DFT results

| Compound | Symmetry | System | Method | Remark | Result | experimental value |
|---|---|---|---|---|---|---|
| Rh₃Ce | Pm3̄m | - | revPBE | - | mean atomic volume 17.0 Å³/atom | volume = 16.28 Å³/atom (diffraction) |
| cotunnite (PbCl₂) | Pnma | - | PBE | - | mean atomic volume 28.2 Å³/atom | volume = 25.91 Å³/atom (diffraction) |
| Cu3Au-type Pt₃Sc | - | - | optB86b-vdW | - | formation energy -1.08 eV/atom | formation enthalpy = -380 kJ/mol |
| C | Fd-3m | - | HSE06 | - | elastic constant C33 1137 GPa; elastic constant C44 609 GPa; elastic constant C66 609 GPa | C44 = 576 GPa (diamond, 300 K) |
| C14 Cr₂Ti | - | - | BLYP | - | mean atomic volume 13.8 Å³/atom | volume = 14.05 Å³/atom (diffraction) |
| CeS | Fm-3m | - | revTPSS | - | formation energy -2.09 eV/atom | formation enthalpy = -468 kJ/mol (298 K, solution calorimetry) |
| EuK₂GeSe₅ | P2₁/c | after r2SCAN+rVV10 structural relaxation | PBE0 | - | calculated lowest direct bandgap 2.34 eV | band gap = 1.84 eV (monoclinic) |
| rock-salt SrSe | Fm-3m | on the r2SCAN+rVV10 structure | QSGW | - | calculated band-gap energy 4.61 eV | band gap = 3.81 eV (NaCl type, single crystal, 2 K, indirect, X conduction band to Γ valence band) |
| NH6AsO4 | I-42d | - | vdW-DF2 | - | a 7.774 Å; cell length c 7.895 Å | a = 7.702, c = 7.715 Å (diffraction) |
| PbB₄O₇ | Pmn2₁ | - | vdW-DF3-opt2 | - | formation energy -2.42 eV/atom | formation enthalpy = -2858 kJ/mol (298 K) |
| delafossite GaCuO₂ | R3̄m | - | optB86b-vdW | without LO-TO splitting | ω_max(Γ) 693 1/cm | highest zone-centre phonon = 729 cm⁻¹ (rhombohedral delafossite, Raman spectroscopy) |
| B2 RhGd | - | - | r2SCAN0 | - | formation energy -0.97 eV/atom | formation enthalpy = -140 kJ/mol (give or take 0.022, by direct synthesis calorimetry) |
| GdAlO3 perovskite | Pnma | - | r2SCAN+rVV10 | - | elastic constant C33 403 GPa; elastic constant C44 150 GPa; elastic constant C66 161 GPa | - |
| ReO3-type ScF₃ | - | - | optB86b-vdW | - | a 4.040 Å | a = 4.011 Å (ReO3 type, 298 K) |
| gamma-Ni₂SiO₄ | - | - | r2SCAN0 | - | a 8.006 Å | a = 8.042 Å (spinel, X-ray powder diffraction) |
| Ni₄B₃ | Pnma | - | PET-OMat (a learned potential that was trained on PBE), at its own relaxed structure and not DFT's | - | formation energy -0.27 eV/atom | formation enthalpy = -179.1 kJ/mol (orthorhombic, 298 K) |
| L12 Pt₃Cr | Pm3̄m | - | r2SCANh | in its own antiferromagnetic order | net magnetic moment μ 0.00 μB per atom | saturation moment per atom = 0.63 μB (spontaneous magnetization) |
| FeSi-type OsSi | P2₁3 | r2SCAN-optimized structure | G0W0@r2SCAN | - | calculated lowest direct bandgap 0.99 eV | band gap = 0.34 eV (direct) |
| KPb2Cl5 | P21/c | - | PBEsol | it relaxed far from the starting structure | highest zone-centre mode frequency (LO/TO splitting included) 223 1/cm | - |
| Rb₂Zn₃Se₄O₁₂ | P2₁/c | - | PBE0 | - | mean atomic volume 18.4 Å³/atom | volume = 17.32 Å³/atom (293 K, diffraction) |
| CoB | Pnma | - | revTPSS | - | net magnetic moment μ 0.00 μB per atom | - |
| MnWO4 | P2/c | on the r2SCAN+D3 structure | HSE06 | on the structure from r²SCAN+D3, of the electrons alone, at long wavelengths | refractive index n 2.23; birefringence 0.158 | refractive index = 2.22 (huebnerite, at 589 nm), size of the birefringence = 0.13 (hübnerite, single crystal, at 589 nm) |
| β-RuP₄ | P1̄ | - | r2SCAN+D3 | - | mean atomic volume 15.4 Å³/atom | volume = 15.44 Å³/atom (diffraction) |
| D019 CdMg₃ | - | - | optB86b-vdW | - | formation energy -0.08 eV/atom | formation enthalpy = -22.6 kJ/mol for CdMg3 (DO19) |